{"compound": "NbFeSb", "space_group": "P63mc", "system": "on the lattice of HfFeSb", "method": "hybrid DFT (HSE06)", "calculated min. direct gap [eV]": 0.369}
{"compound": "C18H12F4", "space_group": "P-1", "system": "uniaxially strained by +2% along [010], zero transverse strain", "method": "Hartree-Fock", "calculated min. direct gap [eV]": 7.755}
{"compound": "CsKMgPb", "space_group": "Ama2", "method": "r2SCAN-L", "calculated min. direct gap [eV]": 0.346}
{"compound": "Mn1 O4 Sn1", "space_group": "P21/c", "method": "DFT-PBEsol", "calculated min. direct gap [eV]": 0.978}
{"compound": "Cu1 S1 Te1 Y1", "space_group": "P21/c", "system": "[010]–[100] shear strain: +0.75%", "method": "hybrid DFT (HSE06)", "calculated min. direct gap [eV]": 1.181, "harmonic average of the effective mass of holes over crystal directions [m0]": 0.435, "E_strain [meV per atom]": 0.138, "τ [GPa]": 0.267}
{"compound": "monoclinic GaTe", "method": "PBEsol+D3(BJ)", "calculated min. direct gap [eV]": 0.717, "expt.": "band gap = 1.66 eV (monoclinic layered, photoluminescence)"}
{"compound": "Mg2 S2 Se1 Zn1", "space_group": "Cmc21", "method": "DFT (r2SCAN)", "calculated min. direct gap [eV]": 3.392}
{"compound": "C1 O14", "space_group": "R-3m", "method": "r2SCAN-L", "calculated min. direct gap [eV]": 4.492}
{"compound": "Sr2AlNbO6", "space_group": "P4/mmm", "system": "-2% uniaxial strain along [001]", "method": "hybrid DFT (HSE06)", "calculated min. direct gap [eV]": 2.426, "E_strain [meV per atom]": 3.986, "uniaxial normal stress (compression negative) [GPa]": -5.293}
{"compound": "Ag6 As1 P1 S6", "space_group": "R3", "method": "HSE06@PBE", "calculated min. direct gap [eV]": 2.473}
{"compound": "B2 S4 Sr1", "space_group": "I4/m", "method": "hybrid DFT (HSE06)", "calculated min. direct gap [eV]": 3.869, "harmonic average of the effective mass of holes over crystal directions [m0]": 0.941, "E − E(R-3) [meV per atom]": 35.30}
{"compound": "H1 S2 Sb1", "space_group": "C2/m", "method": "HSE06+D3", "calculated min. direct gap [eV]": 2.288}
{"compound": "C4H7BrINS2", "space_group": "Cc", "method": "hybrid DFT (HSE06)", "calculated min. direct gap [eV]": 3.669}
{"compound": "Mg5 S2 Se1 Te2", "space_group": "Cm", "method": "hybrid DFT (HSE06)", "calculated min. direct gap [eV]": 2.905}
{"compound": "Mg3 S1 Se3 Sn1", "space_group": "Cm", "method": "hybrid DFT (HSE06)", "calculated min. direct gap [eV]": 2.426}
{"compound": "β-Lu2Si2O7", "method": "vdW-DF-C09", "calculated min. direct gap [eV]": 4.601, "expt.": "optical gap = 7.15 eV (10 K, exciton peak in synchrotron VUV luminescence excitation)"}
{"compound": "C4MnNS5", "space_group": "C2/c", "system": "at 4 GPa", "method": "HSE12s", "calculated min. direct gap [eV]": 1.592}
{"compound": "C10H9N3", "space_group": "P-1", "system": "P = 1 GPa", "method": "EV93", "calculated min. direct gap [eV]": 2.777}
{"compound": "Au1 Rh1 Se2", "space_group": "P63/mmc", "system": "[0001]–[11-20] shear strain: +2.25%", "method": "hybrid DFT (HSE06)", "calculated min. direct gap [eV]": 1.653, "E_strain [meV per atom]": 0.540, "τ [GPa]": 0.340}
{"compound": "Hf4 S5 Se5 Zr1", "space_group": "P3m1", "method": "r2SCANh", "calculated min. direct gap [eV]": 1.798}
{"compound": "Ag3 Na1 S2 Se2 Zr1", "space_group": "Cmm2", "method": "DFT-PBEsol", "calculated min. direct gap [eV]": 1.546}
{"compound": "2H-WTe2", "system": "uniaxially strained by -0.75% along [11-20]", "method": "TASK", "calculated min. direct gap [eV]": 1.181}
{"compound": "C7H3F2N", "space_group": "P21/m", "method": "HSEsol", "calculated min. direct gap [eV]": 4.449}
{"compound": "As2 Cs1 Mg3 P1 Zn1", "space_group": "Pmm2", "system": "(010) plane strained biaxially by -1.5%, remaining dimensions unchanged", "method": "r2SCAN+rVV10", "calculated min. direct gap [eV]": 1.288}